| formula | space group | system | functional | remark | result | expt. |
|---|---|---|---|---|---|---|
| LiNO3 (lithium nitrate) | R-3c, rhombohedral | - | HSE06 hybrid DFT | - | calculated Eg^dir 5.58 eV | - |
| YSc3S6 | P21/m, monoclinic | - | r2SCAN's bands fitted to HSE06's (with spin-orbit coupling) | - | energy gap Eg of the band structure used, at the HSE06+SOC level 1.52 eV | - |
| Zr3GaO | Cmcm | - | r2SCAN meta-GGA | - | intermediate principal plasma energy normalized to the largest 0.60; α_sol (flat surface) 46 %; luminous transmittance in daylight (200 nm film) 0.00 %; negative of the ratio of the real to the imaginary part of the permittivity at 555 nm 0.00; reflectivity R(λ = 555 nm) 49 %; variation of reflectance R with polarisation at 555 nm 6 points | - |
| ordered SrSe0.25S0.75 | Pm-3m, cubic | - | HSE06 hybrid DFT | - | calculated Eg^dir 3.36 eV; calculated fundamental gap including spin–orbit effects 3.28 eV; ρ_calc 3.84 g/cm3; energy above the lowest-energy combination of other phases 11 meV per atom | - |
| TiTeS | P3m1 | - | r2SCAN+D4 | - | intermediate principal plasma energy normalized to the largest 1; α_sol (flat surface) 55 % | - |
| Au2AsP2 | C2/m | (111) surface | r2SCAN meta-GGA | - | E_surf 0.72 J m-2 | - |
| Sc4SbS2 | C2/m | - | r2SCAN+rVV10 | - | average volume per atom 21.7 Å³ per atom | - |
| Sc3Bi2Te | I4/mmm, tetragonal | - | r2SCAN meta-GGA | - | bulk modulus B 65 GPa | - |
| Zr6ZnBi2 | P-62m, hexagonal | - | r2SCAN+rVV10 | - | magnetic moment 0.00 μB per atom | - |
| SrRh2Sb2 | P4/nmm, tetragonal | (100) facet | r2SCAN+rVV10 | - | work function Φ 3.95 eV | - |
| Li4Zn3Ga | P-4m2, tetragonal | - | r2SCAN meta-GGA | - | minimum over directions of the phonon-limited resistivity ρ at 300 K (r2SCAN, with SOC correction if any) 8.06 micro-ohm cm | - |
| Hf2ZrN4 | Pnma, orthorhombic | (201) facet | r2SCAN meta-GGA | - | E_surf 1.56 J m-2 | - |
| Ni2V2O7 (nickel pyrovanadate) | P21/c, monoclinic | - | HSE06, on the structure from r2SCAN+U, of the electrons alone, at long wavelengths | - | RI 2.110; refractive index anisotropy (Δn) 0.124 | - |
| Sr2N | R-3m | - | r2SCAN meta-GGA | - | bulk modulus B 27 GPa | bulk modulus 33 GPa (synchrotron powder XRD in a diamond-anvil cell at room temperature) |
| trirutile Cr2WO6 | - | temperature: 900 | r2SCAN+U | without scattering by spins | lattice thermal conductivity along the most conductive direction at 900 K (BTE, r2SCAN+U) 7.90 W/(m K); average lattice thermal conductivity of the isotopically pure crystal at 900 K (BTE, r2SCAN+U) 7.51 W/(m K); r2SCAN+U phonon thermal conductivity in the a direction at 900 K from Boltzmann transport theory 7.26 W/(m K); lattice thermal conductivity along the b axis at 900 K (BTE, r2SCAN+U) 7.26 W/(m K); κph ∥ c (900 K, BTE, r2SCAN with Hubbard U) 7.90 W/(m K) | - |
| Mg2AuInS4 | Cm | (31-3) surface | r2SCAN meta-GGA | perhaps lowered by a distortion | E_surf 0.44 J m-2 | - |